Pt$_2$SnSe$_6$, two-dimensional crystal; DFT-PBEsol; calculated minimum direct band gap: 1.306 eV
Zn$_4$CdS$_4$Te [R3m], biaxially strained by +1% in the (0001) plane; WC; calculated minimum direct band gap: 0.224 eV
ordered Sc$_{0.5}$In$_{0.5}$N [R-3m]; HSEsol+SOC; calculated minimum direct band gap: 3.409 eV
MgZnO2 [Pm], +1.5% shear strain between [001] and [010]; HSE06@PBE; calculated minimum direct band gap: 3.436 eV [expt.: MgZnO2 (alloy, P63mc): band gap = 4.5 eV (film)]
SnGeSiN$_4$ [P2$_1$/m], biaxially strained by -2% in the (001) plane; HSE06@PBE; calculated minimum direct band gap: 3.361 eV
Y2Sc2AlIn3N8 [P2], +1.5% uniaxial strain along [001], other dimensions held; DFT (r2SCAN); calculated minimum direct band gap: 1.436 eV
W$_3$SeO$_{12}$ [P4mm], under 4 GPa; DFT-PBEsol (remark: doubtful: the gap is so narrow that the bands may be crossed or inverted); calculated minimum direct band gap: 0.099 eV
half-Heusler PtYSb, biaxially strained by -1% in the (001) plane; DFT-PBEsol; calculated minimum direct band gap: 0.399 eV [expt.: unstrained PtYSb (F-43m): band gap = 0.16 eV (high-temperature resistivity)]
Al$_3$PAs$_2$ [P3m1]; GW (G0W0@PBE); calculated minimum direct band gap: 2.660 eV
ordered Hf$_{0.5}$Zr$_{0.5}$O$_2$ [P-4m2], ε_[110] = +3%, uniaxial; HSE06@PBE; calculated minimum direct band gap: 6.058 eV
CdTe2 [Pa-3]; DFT-PBEsol; calculated minimum direct band gap: 0.471 eV
Sn$_3$HfO$_8$ [P-4m2], in the HfZr$_3$O$_8$ lattice; GW (G0W0@PBE); calculated minimum direct band gap: 2.733 eV